Calculations on the Y_Sc defect (site 2 of 2) in BiSc2SbTe6 (P1, triclinic) (on 1 of 6 sublattice sites) with r2SCAN+D3(BJ) yield a cell length a of 4.242 Å, a unit-cell edge length b of 7.347 Å, a unit-cell edge length c of 10.54 Å, an average bond length at the dopant site (6 nearest neighbors) of 3.057 Å and a ΔV_atom/V_atom of 1.173 %.
With BEEF-vdW, we obtain for TiNiSi-type PtTiGe a mean density of states in a window of roughly ±0.4 eV centred on EF of 0.484 states/eV per atom.
With DFT-r2SCAN, we obtain for an InAgKCl6(100) slab (C2, monoclinic) (13.8 Å thick film) an avg. NN distance rNN of 2.515 Å, a separation of the film's two opposite outermost atomic planes of 13.93 Å and a shortest interatomic distance of 2.347 Å.
With r2SCAN+D3(BJ)-ATM, we obtain for a neutral Ge interstitial in La6Ge2AsTe3 (P-1) (36-atom cell) a mean density of states in a window of roughly ±0.4 eV centred on EF of 0.297 states/eV per atom.
Calculations on Pb2SiGeO6 (Fm-3m, cubic) with RPA@r2SCAN yield a mixing energy relative to PbSiO3 and PbGeO3 in the Pm-3m structure of -2.717 meV per atom.
With DFT-HSE06, we obtain for an IrCuK2H6(11-20) slab (P-3m1, trigonal) (11.3 Å thick film) an ionization energy of 4.28 eV.
Calculations on InNi8Sc3 (P3m1, trigonal) with DFT-r2SCAN yield a cell length a of 4.844 Å and a unit-cell edge length c of 7.909 Å.
Calculations on zircon-type ytterbium orthovanadate with HISS (remark: doubtful: the run may have ended in a false, metastable or unconverged electronic or spin state) yield a theoretical electronic band gap of 0.00 eV. Experiment gives YbVO4 (I41/amd) a band gap of 3.79 eV (optical absorption).
Calculations on the V_Cu× defect (next to 10 Cu and 2 Sn) in SnCu7 (Fm-3m, cubic) (32 atoms per supercell) with DFT-HSE06 yield a mean density of states in a window of roughly ±0.4 eV centred on EF of 0.231 states/eV per atom.
Calculations on Bi2ScSbSe6 (Cm, monoclinic) with HSE06+D3 yield an average spacing between neighboring layers of 9.773 Å.
Calculations on the Si_As defect (site 1 of 2) in Al8P3As2Sb3 (Cm, monoclinic) (on 1 of 4 sublattice sites) with rev-vdW-DF2 (remark: doubtful: it includes the strain energy of another functional's geometry) yield a substitutional energy of 1.56 eV.
With DFT-HSE06, we obtain for ZrHf3N3 (R3m, rhombohedral) (remark: doubtful: the average over energy may be far from the value at the Fermi level itself, and can even change the other way) a mean density of states in a window of roughly ±0.2 eV centred on EF of 0.450 states/eV per atom.